DFT results

Calculations on LiAgGeS$_3$ in P2$_1$, #4 with PET-MAD-S 1.6 (machine-learned potential) yield a G$_{Hill}$ of 15.34 GPa, a VRH Young's modulus of 41.02 GPa, a ν$_H$ of 0.337, a longitudinal wave speed c$_L$ in a polycrystal of 4.126 km/s, a v$_t$ (polycrystal) of 2.045 km/s and a Debye temperature from elastic wave velocities of 246.1 K.

Calculations on ordered Sn$_{0.5}$Ge$_{0.5}$N in Ima2, #46 (-2.25% biaxial strain in the (001) plane) with vdW-DF-C09 yield a volume per atom of 13.7 Å³ per atom.

Calculations on δ-titanium nitride (at 10 GPa) with DFT (PBE) yield a volume per atom of 9.3 Å³ per atom. When TiN (Fm-3m) at ambient pressure is measured, the volume is 9.51 Å³/atom (diffraction).

With PBE+D3(BJ), we obtain for NiSbTe$_4$ in P2/m, #10 (-1.6% uniaxial strain along [100]) an a-axis lattice constant of 5.174 Å, a b lattice parameter of 4.010 Å, a c lattice constant of 7.464 Å, a crystallographic density D$_x$ of 7.415 g/cm^3, a mean nearest-neighbor separation of 2.696 Å and a minimum first-shell distance around Ni of 2.631 Å.